DFT results

BEEF-vdW predicts that CHf3N2Ti3 (P31m) (remark: doubtful: it includes the strain energy of another functional's geometry) has a formation energy from the elements of -0.99 eV/atom. r²SCAN gives C3Mo4W (I4/mcm) a formation energy from the elements of 0.39 eV/atom. r²SCAN gives O6Sn2Ti (P-31c) a formation energy from the elements of -2.29 eV/atom. OFR2 predicts that Cl4Cs2I2W (I4/mmm) (remark: doubtful: it includes the strain energy of another functional's geometry) has a formation energy from the elements of -1.33 eV/atom. LDA gives GaScZn (P-62m) (remark: doubtful: it includes the strain energy of another functional's geometry) a formation energy from the elements of -0.48 eV/atom. HSE gives MgPbSe3Zn (P3m1) (remark: doubtful: it includes the strain energy of another functional's geometry) a formation energy from the elements of -0.81 eV/atom. HSE predicts that Co7Ni3 (C2/m) (remark: doubtful: it includes the strain energy of another functional's geometry) has a formation energy from the elements of -0.06 eV/atom. GGA-PBEsol gives YRu2P2 (P4/nmm) a formation energy from the elements of -1.01 eV/atom. GGA-PBEsol gives Ti6Sb2O (C2/m) a formation energy from the elements of -0.92 eV/atom. r²SCAN predicts that Tl2NiSnTe4 (I-42m) has a formation energy from the elements of -0.21 eV/atom. HSE predicts that H4SrTi (R-3m) has a formation energy from the elements of -0.34 eV/atom. LDA predicts that As2In3KSe2 (P-4m2) has a formation energy from the elements of -0.51 eV/atom. r²SCAN predicts that Fe2SnU2 (P4/mbm) (remark: doubtful: it includes the strain energy of another functional's geometry) has a formation energy from the elements of 0.08 eV/atom. r²SCAN+rVV10 predicts that YNi2Mg3 (P6/mmm) (remark: doubtful: it includes the strain energy of another functional's geometry) has a formation energy from the elements of -0.09 eV/atom. LDA predicts that Ni7PdSi8 (Cm) (remark: doubtful: it includes the strain energy of another functional's geometry) has a formation energy from the elements of -0.58 eV/atom. r²SCAN+D3(BJ) gives CaCl6Li2Pb (R3) (remark: doubtful: it includes the strain energy of another functional's geometry) a formation energy from the elements of -2.09 eV/atom. mBEEF gives Ge2Ir3Si2Zr (Pm) (remark: doubtful: it includes the strain energy of another functional's geometry) a formation energy from the elements of -0.42 eV/atom. MACE-MPA-0 (machine-learned potential) gives Ca7O2Sb3 (I4/mmm) a formation energy from the elements of -1.71 eV/atom. GGA-PBEsol gives CdNaRbTe2 (Cm) a formation energy from the elements of -0.75 eV/atom. r²SCAN gives Mo2PtSe2Te4 (P-6m2) (remark: doubtful: it includes the strain energy of another functional's geometry) a formation energy from the elements of -0.18 eV/atom. PBEsol+D3(BJ) predicts that GeSe2 (P41212) (remark: doubtful: it includes the strain energy of another functional's geometry) has a formation energy from the elements of -0.10 eV/atom. Experiment gives GeSe2 (P21/c) a formation enthalpy of -102 kJ/mol, or -0.353 eV per atom (by combustion calorimetry in fluorine). HSE predicts that LaMnAl6 (P4/mmm) (remark: doubtful) has a formation energy from the elements of -0.23 eV/atom. GGA-PBEsol predicts that CaTiF5 (C2/c) has a formation energy from the elements of -3.58 eV/atom. GGA-PBEsol predicts that Al2CuRu (Imm2) has a formation energy from the elements of -0.32 eV/atom.